Computed values

We ran r²SCAN+D4 on La₃NOS₂ (C2/m, monoclinic) and found that its calculated band gap is 2.3 eV.

We ran PBEsol on MgAl₂Se₄ (P-42m, tetragonal) and found that its lowest optical phonon at the zone centre (negative if imaginary) is 83.28 cm⁻¹, its mean electronic relative permittivity is 5.710, its mean lattice thermal conductivity at 300 K is 8.794 W/(m K), its lattice thermal conductivity across the c axis at 300 K is 10.68 W/(m K), its lattice thermal conductivity along the c axis at 300 K is 5.029 W/(m K) and its mean lattice thermal conductivity at 300 K with a single isotope of each element is 9.145 W/(m K).

We ran OFR2 on Y3RuAl3Sn2 (P-62m) (on the lattice of Sc3RuAl3Sn2) and found that its density of states within about 0.2 eV of the Fermi level is 0.361 states/eV per atom.

When PdSi2 (Fm-3m) (on the lattice of NiSi2) is calculated with LDA, the lowest optical phonon at the zone centre (negative if imaginary) is 369.5 cm⁻¹.

We ran HSE06 on Ca₄Zn₄S₅Se₃ (P3m1, trigonal) and found that its calculated smallest direct gap is 2.336 eV.

We ran AM05 on Hf3NbCN3 (P3m1) and found that its density of states within about 0.2 eV of the Fermi level is 0.222 states/eV per atom.

We ran HSE06 on HfSn₂PtS₈ (C2/m, monoclinic) ((100) in-plane biaxial strain of +3%) and found that its lowest optical phonon at the zone centre (negative if imaginary) is 21.45 cm⁻¹.

We ran HSE06+D3(BJ) on SbAs₅P₆ (P31m, trigonal) (remark: doubtful: it relaxed to a cell whose proportions differ from the given one's by over 8%) and found that its volume is 21 Å³/atom.

When CuAl2AsSe2 (I-4m2) is calculated with HSE06 (remark: without LO-TO splitting), the top optical phonon is 410 cm-1.

We ran PBEsol on Zr4AgCu (Cmmm) and found that its density of states within about 0.2 eV of the Fermi level is 0.661 states/eV per atom, its shear modulus (Hill average) is 42.92 GPa, its Young's modulus (Hill average) is 114.6 GPa, its Drude plasma energy (mean over directions) is 4.011 eV, its resistivity times mean free path, ρλ (mean over directions) is 14.64 10⁻¹⁶ Ω m² and its Poisson's ratio (Hill average) is 0.335.

When CdAlBiTe (Cm, monoclinic) is calculated with PBEsol, the volume is 33 Å³/atom.

Measurements on SnS2 (P-3m1) find a static permittivity of 17.8 (in the basal plane). When SnS₂ (I-42d, tetragonal) is calculated with r²SCAN, the static permittivity is 8.

We ran vdW-DF-cx on TaWS₄ (P-6m2, hexagonal) and found that its volume is 18 Å³/atom.

We ran PBEsol on W₂SiGe (P2/m, monoclinic) and found that its lowest optical phonon at the zone centre (negative if imaginary) is -125.7 cm⁻¹.

When Ag₄HfTe₃S (Cm, monoclinic) is calculated with r²SCAN, the volume is 29 Å³/atom.

When Mg4Si3GeN8 (P1) is calculated with HSE06+BSE, the refractive index at 589 nm with excitons is 2.204.

We ran PET-MAD-S 1.6 (machine-learned potential) on Ba₂Zn₂BiSbF₂ (P4mm, tetragonal) and found that its energy of formation is -2.0 eV/atom.

When LaAu₂Si₂ (I4/mmm, tetragonal) is calculated with HSEsol (remark: without LO-TO splitting), the top optical phonon is 429 cm-1.

We ran PBEsol on LuGe₂NbO₈ (I-4, tetragonal) and found that its shear modulus (Hill average) is 79.29 GPa, its Young's modulus (Hill average) is 211.4 GPa, its elastic constant C11 is 390.9 GPa, its elastic constant C12 is 170.1 GPa and its elastic constant C13 is 131.3 GPa.

When MoPt2-type VNi₂ is calculated with GAM, the energy of formation is -0.1 eV/atom.

We ran PBEsol on Ru₂PtAl₃ (P4/mmm, tetragonal) (remark: without LO-TO splitting) and found that its top optical phonon is 357 cm-1.

We ran PET-OMAD-S (machine-learned potential) on TiAl₃N₄ (Pm-3m, cubic) and found that its bulk modulus is 258 GPa.

We ran PBEsol on ZrPt2Cu (I4/mmm) and found that its lowest optical phonon at the zone centre (negative if imaginary) is 117.3 cm⁻¹, its resistivity from phonons at 300 K (in the basal plane) is 12.46 μΩ cm, its resistivity from phonons at 300 K (along c) is 7.043 μΩ cm, its electron-phonon coupling constant λ is 0.186 and its electrons' mean free path at 300 K is 13.77 nm.

We ran DD-RSH-CAM on Au₂SbAsS₄ (P1, triclinic) and found that its calculated band gap is 1.5 eV.

We ran r²SCAN on Ti₂PtSi₂ (P4/mbm, tetragonal) and found that its density is 7.844 g/cm³, its mean distance to the nearest neighbour is 2.449 Å, its lattice constant a is 6.196 Å, its lattice constant c is 3.827 Å and its mean distance from the Pt site to its 4 nearest neighbours is 2.422 Å.

When MgSiSe₃ (R-3, rhombohedral) is calculated with HSE06, the energy of formation is -0.7 eV/atom.

When CaPdAuP₂ (I-4m2, tetragonal) is calculated with PBEsol, the calculated band gap is 0.0 eV.

When Na₂AgCl₃ (Immm, orthorhombic) ((001) in-plane biaxial strain of +1%) is calculated with PBE0, the calculated band gap is 4.7 eV.

We ran BEEF-vdW on In₂SbGaAlAs₅ (Cm, monoclinic) (ε_[001] = +3%, uniaxial) and found that its energy relative to the unstrained cell is 3.743 meV/atom and its uniaxial stress, positive in tension is 1.472 GPa.

When ScNbO₄ (C2/c, monoclinic) is calculated with PBEsol, the mean distance from the Sc site to its 8 nearest neighbours is 2.222 Å.

We ran PBEsol on RuAsTe (P2₁/c, monoclinic) (shear strain of +5.4% between the [100] and [010] directions) (remark: without LO-TO splitting) and found that its top optical phonon is 314 cm-1.

When PdPtAgAl (I4/mmm) is calculated with PBEsol, the lowest optical phonon at the zone centre (negative if imaginary) is 87.56 cm⁻¹.